- monoclinic tin(IV) oxide (SnO$_{2}$) (space group C2/m): HSE06 hybrid DFT calculated least direct gap 3.29 eV [measured: SnO2 (rutile, P42/mnm): band gap = 3.8 eV (powder, UV-vis-NIR diffuse reflectance)]
- CaSn3 (space group Pm-3m): GGA-PBEsol resistivity at 300 K 17.4 μΩ cm
- monoclinic RbTaO3 (space group C2/m): r2SCAN meta-GGA static dielectric constant 16.0 [measured: RbTaO3 (Pm-3m): static permittivity = 1500 (300 K, LCR meter)]
- LiBiSb2 (space group P-3m1): GGA-PBEsol density 7.32 g/cm³, states at Fermi level 0.44 per eV per atom
- monoclinic lithium metatitanate: r2SCAN meta-GGA volume 8.8 Å³ per atom [measured: volume = 8.86 Å³/atom (diffraction)]
- tetragonal Zn$_{2}$PI (space group P-4m2): r2SCAN meta-GGA net magnetic moment 0.00 μB per atom
- tetragonal CsNbN$_{2}$ (space group I-42d): HSE06 hybrid DFT calculated least direct gap 2.70 eV
- orthorhombic AuAl$_{8}$ (space group Cmmm): PBEsol, at 300 K with vibrations volume at 300 K with vibrations by PBEsol 17.28 Å³ per atom
- tetragonal CuThNTe (space group P4/nmm): HSE06 hybrid DFT calculated band gap 1.89 eV
- KRhO2 (space group R-3m), temperature: 300, grain: 20: Boltzmann equation in PET-MAD, on a structure that the potential relaxed and DFT didn't mean lattice thermal conductivity at 300 K by the Boltzmann equation in a learned potential 35.61 W/(m K), lattice thermal conductivity in its best direction at 300 K by the Boltzmann equation in a learned potential 46.52 W/(m K), lattice thermal conductivity in its worst direction at 300 K by the Boltzmann equation in a learned potential 13.8 W/(m K), ratio of the best direction's lattice thermal conductivity to the worst's at 300 K by the Boltzmann equation in a learned potential 3.37, mean lattice thermal conductivity with one isotope of each element at 300 K by the Boltzmann equation in a learned potential 37.03 W/(m K), mean width of the phonons, as a share of their frequency, at 300 K by the Boltzmann equation in a learned potential 0.5 %
- spinel MgSc$_{2}$Te$_{4}$: r2SCAN meta-GGA calculated band gap 0.79 eV
- LiCu9Zn7Al2 (space group R3m): r2SCAN meta-GGA density 7.59 g/cm³, energy above competing phases 33 meV/atom, cohesive energy 2.99 eV/atom, states at Fermi level 0.23 per eV per atom
- LiOH (space group P4/nmm): r²SCAN+D4 net magnetic moment 0.00 μB per atom
- Ca(OH)F (space group Pmn21): HSE06 hybrid DFT formation energy -2.74 eV per atom
- antifluorite Be2B (space group Fm-3m): DFT-LDA depth of absorption at 30.4 nm by TDDFT 153.4 nm, depth of absorption at 58.4 nm by TDDFT 13.6 nm, reflectance at 30.4 nm by TDDFT 0.53 %, reflectance at 58.4 nm by TDDFT 15.2 %
- orthorhombic ZnSi$_{2}$O$_{5}$ (space group Cmme): r2SCAN meta-GGA volume 14.7 Å³ per atom
- tetragonal GdY(PO$_{4}$)$_{2}$ (space group I-4m2): r²SCAN, quasi-harmonic to first order mean linear thermal expansion at 300 K by r2SCAN 4.1 10⁻⁶/K, mean linear thermal expansion from 300 to 1000 K by r2SCAN 5.2 10⁻⁶/K, mean Grüneisen parameter at 300 K by r2SCAN 0.75, thermal pressure coefficient at 300 K by r2SCAN 1.70 MPa/K
- trigonal Ge$_{2}$As$_{2}$Te$_{5}$ (space group P-3m1): G0W0@r²SCAN least direct gap by G0W0 from r2SCAN 0.60 eV, excess of the least direct gap over the band gap by G0W0 from r2SCAN 0.12 eV
- rock-salt zirconium monoarsenide: anisotropic Eliashberg theory in r²SCAN superconducting temperature by anisotropic Eliashberg theory in r2SCAN 7.9 K
- tetragonal CaPdH (space group P4/mmm): r²SCAN with the coupling to phonons Sommerfeld coefficient γ in r2SCAN 2.84 mJ/(mol K²)
- tetragonal Mg$_{2}$CdIn (space group P4/mmm): r2SCAN meta-GGA phonon-limited resistivity at 300 K along the best direction in r2SCAN 5.52 μΩ cm, ratio of the highest to the lowest resistivity by direction in r2SCAN 1.06, phonon-limited resistivity at 77 K by Ziman's formula in r2SCAN 1.12 μΩ cm, Drude lifetime of the electrons at 300 K in r2SCAN 10.6 fs, plasma energy in r2SCAN 9.08 eV, resistivity at 300 K of a square wire 8 nm wide in r2SCAN 11.6 μΩ cm
- orthorhombic Ba$_{5}$Ga$_{2}$Se$_{8}$ (space group Cmce): r²SCAN+rVV10 lowest optical vibration at Γ 31 cm⁻¹, highest vibration at Γ, with the longitudinal shift 297 cm⁻¹
- tetragonal LaTh$_{2}$ (space group I4/mmm): linear response in PBEsol electron-phonon coupling λ 1.15
- cubic MnFe$_{2}$As (space group Fm-3m): r2SCAN meta-GGA volume 11.7 Å³ per atom